Simulation summary

With r2SCAN+D3(BJ), we obtain for hexagonal CaAuAs [P6̄m2, No. 187] a density of states within about 0.2 eV of the Fermi level of 0.232 states/eV per atom and a mean Fermi velocity of 4.460 10⁵ m/s.
With r²SCAN, we obtain for triclinic V₂Pt₂S₆TeSe [P1, No. 1] (ISPIN = 1) a computed band gap of 0.00 eV.
Calculations on monoclinic KAgZnO₂ [C2/m, No. 12] with r²SCAN yield a volume of 15.5 Å³ per atom.
Calculations on rhombohedral TaV₂MoO₆ [R3, No. 146] ((0001) biaxial strain, ε = +1.6%) with r²SCAN yield a lattice constant a of 5.061 Å, a lattice constant c of 14.67 Å, a density of 7.268 g/cm³, a mean distance to the nearest neighbour of 2.025 Å, a shortest distance from Ta to its first shell of neighbours of 2.029 Å and a longest distance from Ta to its first shell of neighbours of 2.104 Å.
Measurements on SiS2 (I-42d) find a volume of 21.34 Å³/atom (diffraction). Calculations on cubic silicon disulfide [Pa3̄, No. 205] with PET-OMat-S+D3(BJ) (machine-learned potential) yield a volume of 15.3 Å³ per atom.
Calculations on monoclinic AuPO₂ [Pm, No. 6] with r2SCAN+D3(BJ) (remark: doubtful: the gap is so narrow that the bands may be inverted) yield a mean electron mass of 0.80 electron masses.
With vdW-DF3-opt1, we obtain for monoclinic HfZr₂STe₅ [Cm, No. 8] ((001) biaxial strain, ε = +1%) a density of states within about 0.2 eV of the Fermi level of 0.236 states/eV per atom.
Calculations on VCo2Ge [Fm-3m] with LDA (remark: doubtful) yield a volume of 11.2 Å³ per atom.
When KNaSe (Pnma) is measured, the volume is 28.00 Å³/atom (diffraction). With PBEsol, we obtain for tetragonal KNaSe [P4/nmm, No. 129] a volume of 28.3 Å³ per atom.
Calculations on orthorhombic Cd₃Be₂Te₅ [Imm2, No. 44] with r²SCAN yield a transverse speed of sound in a polycrystal of 1.947 km/s and an elastic Debye temperature of 209.3 K.
With SevenNet-l3i5+D3(BJ) (machine-learned potential), we obtain for triclinic InSeO₃F [P1̄, No. 2] a shear modulus (Hill average) of 25.04 GPa, a Young's modulus (Hill average) of 61.05 GPa, a Poisson's ratio (Hill average) of 0.219, a longitudinal speed of sound in a polycrystal of 3.746 km/s, a transverse speed of sound in a polycrystal of 2.246 km/s and an elastic Debye temperature of 303.1 K.
Calculations on cubic LiScRhSb [F4̄3m, No. 216] with HISS yield a mean electron mass of 0.39 electron masses.